{"formula": "Ti3Mo3IrCu", "sg": "No. 146", "xc": "HSE12", "average DOS within approximately ±0.2 eV of the Fermi level [states/eV per atom]": 0.485}
{"formula": "tellurium dioxide", "sg": "No. 5", "case": "pressurized to 3 GPa", "xc": "HSE06", "V/N [Å^3/atom]": 14.6, "experiment": "TeO2 (P41212) at ambient pressure: volume = 14.66 Å³/atom (diffraction)"}
{"formula": "ZnMoF6", "sg": "No. 148", "xc": "PBEsol", "calculated energy gap [eV]": 0.00}
{"formula": "B2 ZrRu", "sg": "No. 221", "xc": "PET-OMAD-S (machine-learned potential)", "GH [GPa]": 77.20, "Young's modulus E in the Hill approximation [GPa]": 203.2, "second-order elastic constant C11 [GPa]": 331.9, "second-order elastic constant C12 [GPa]": 109.8, "second-order elastic constant C44 [GPa]": 60.30, "maximum zone-centre phonon frequency ω_max of the modelled cell [cm-1]": 225.2}
{"formula": "Ge7S3Se4", "sg": "No. 160", "xc": "HSE06", "V/N [Å^3/atom]": 22.4}
{"formula": "Ba2AgCu", "sg": "R3m", "case": "-2% biaxial strain in the (11-20) plane", "xc": "PBEsol+D3(BJ)", "calculated energy gap [eV]": 0.00}
{"formula": "AgAl3Bi2Te2", "sg": "No. 115", "xc": "r²SCAN", "remark": "without LO-TO splitting", "top zone-centre optical mode [cm-1]": 328}
{"formula": "ordered AlAs0.5Sb0.5", "sg": "No. 156", "xc": "MACE-MPA-0 (machine-learned potential)", "second-order elastic constant C44 [GPa]": 25.85, "νH": 0.297, "Vickers hardness (empirical model) [GPa]": 4.339, "speed of sound (longitudinal, polycrystalline) [km s⁻¹]": 5.020, "transverse wave speed cT in a polycrystalline solid [km s⁻¹]": 2.699, "elastic Debye temperature θD [K]": 301.4}
{"formula": "AlCl3", "sg": "R-3", "xc": "HSE06+D3", "V/N [Å^3/atom]": 23.0, "experiment": "AlCl3 (C2/m): volume = 22.09 Å³/atom (diffraction)"}
{"formula": "MnFe2Ni", "sg": "No. 123", "case": "pressurized to 2.5 GPa", "xc": "PET-OMat-S (machine-learned potential)", "remark": "doubtful: it relaxed to a cell whose proportions differ from the given one's by over 8%; without LO-TO splitting", "top zone-centre optical mode [cm-1]": 298}
{"formula": "Mg2Pt5Cu", "sg": "I4/mmm", "xc": "r2SCAN+SOC", "formation enthalpy [eV per atom]": -0.57}
{"formula": "SnHfSi2O7", "sg": "No. 5", "xc": "r²SCAN", "remark": "without LO-TO splitting", "top zone-centre optical mode [cm-1]": 1023}
{"formula": "Sr2PdO4", "sg": "No. 65", "xc": "PBEsol", "V/N [Å^3/atom]": 16.4}
{"formula": "HfRu2Al", "sg": "R-3m", "xc": "r²SCAN", "formation enthalpy [eV per atom]": -0.79}
{"formula": "Li2YScS4", "sg": "No. 10", "xc": "r²SCAN", "remark": "doubtful", "electron band mass [m_e]": 0.57}
{"formula": "NbMo2VSi4", "sg": "No. 25", "xc": "r²SCAN", "average DOS within approximately ±0.2 eV of the Fermi level [states/eV per atom]": 0.524}
{"formula": "BaSrMgB2S6", "sg": "No. 8", "case": "(100)-plane biaxial strain: +2%, cell clamped out of plane", "xc": "r²SCAN", "nearest-neighbor distance averaged over all atoms [Å]": 2.131, "shortest B nearest-neighbour distance [Å]": 1.802, "d_max from B to its first coordination shell [Å]": 1.840}
{"formula": "LiScTe2", "sg": "No. 164", "xc": "PBEsol", "remark": "doubtful", "ε(0)": 24.1}
{"formula": "TiCo5", "sg": "No. 65", "xc": "LDA (VWN)", "net magnetization [μB/atom]": 0.88}
{"formula": "calcium peroxide", "sg": "No. 63", "xc": "HSE06", "formation enthalpy [eV per atom]": -1.94, "experiment": "CaO2 (tetragonal, I4/mmm): formation enthalpy = -2.28 eV/atom"}
{"formula": "MgHfO3", "sg": "R-3", "xc": "PBEsol", "second-order elastic constant C44 [GPa]": 71.14, "maximum zone-centre phonon frequency ω_max of the modelled cell [cm-1]": 659.9, "νH": 0.286, "speed of sound (longitudinal, polycrystalline) [km s⁻¹]": 5.952, "transverse wave speed cT in a polycrystalline solid [km s⁻¹]": 3.257, "elastic Debye temperature θD [K]": 480.1}
{"formula": "In4Cu4BiSb3", "sg": "P-43m", "xc": "AM05", "remark": "doubtful", "average DOS within approximately ±0.4 eV of the Fermi level [states/eV per atom]": 0.482}
{"formula": "Al", "sg": "R-3m", "xc": "r²SCAN", "average DOS within approximately ±0.4 eV of the Fermi level [states/eV per atom]": 0.353, "maximum zone-centre phonon frequency ω_max of the modelled cell [cm-1]": 299.5}
{"formula": "AgAuSn8", "sg": "No. 21", "case": "+2% (100) biaxial strain", "xc": "optB88-vdW", "remark": "doubtful", "average DOS within approximately ±0.2 eV of the Fermi level [states/eV per atom]": 0.479, "total energy per atom referenced to zero strain [meV/atom]": 5.347}